First-principles data

Mg3 O12 Si4 in Cc was studied in HSE, where its calculated Eg equals 5.52 eV.

Within HSE, Sb1 Sn3 Te2 in Pnma is found to have a calculated Eg of 0.00 eV.

yttrium digermanate in P21/m was studied in r²SCAN, where its calculated Eg equals 4.47 eV.

Al1 Be1 Ga1 Te4 in I-4 was studied in r²SCAN, where its calculated Eg equals 1.36 eV.

Within HSE06+D3, H1 I1 S1 Sr1 in P63mc is found to have a calculated Eg of 4.81 eV.

Experiment gives CdIn2Te4 (I-4) a band gap of 1.15 eV (293 K, indirect, unpolarized, optical absorption). Within HSE, defect chalcopyrite cadmium indium telluride in I-4 is found to have a calculated Eg of 1.67 eV.

O7 Sb3 Ta1 in P1 was studied in DD-RSH-CAM with spin-orbit coupling, where its calculated Eg equals 3.98 eV.

Experimentally, Al0.75Ga0.25N (alloy, wurtzite, P63mc) has a band gap of 5.25 eV (film, 300 K, deep-UV photoluminescence). Within DD-RSH-CAM with spin-orbit coupling, GaAl3N4 in Pmn21 is found to have a calculated Eg of 5.73 eV.

Within HSE, Cl2 Nd2 O7 Ta2 in C2/m (remark: 4f levels left out) is found to have a calculated Eg of 4.68 eV.

As1 In1 Se1 in Cmc21 was studied in HSE, where its calculated Eg equals 1.60 eV.

Within HSE, N7 Si4 Sr1 Y1 in P63mc is found to have a calculated Eg of 4.17 eV.

Within G0W0 with spin-orbit coupling, Au1 Ba2 In1 O4 in P4/mmm is found to have a calculated Eg of 3.26 eV.

Within HSE, As1 Bi1 In2 in I-42d is found to have a calculated Eg of 0.00 eV.

Within HSE, lithium calcium germanate in I-42m is found to have a calculated Eg of 6.21 eV.

Within DD-r2SCANH with spin-orbit coupling, Ba3 O7 Ti2 in I4/mmm is found to have a calculated Eg of 3.90 eV.

Within HSE, K1 O3 Pd1 Sm1 in C2/m (remark: 4f levels left out) is found to have a calculated Eg of 2.36 eV.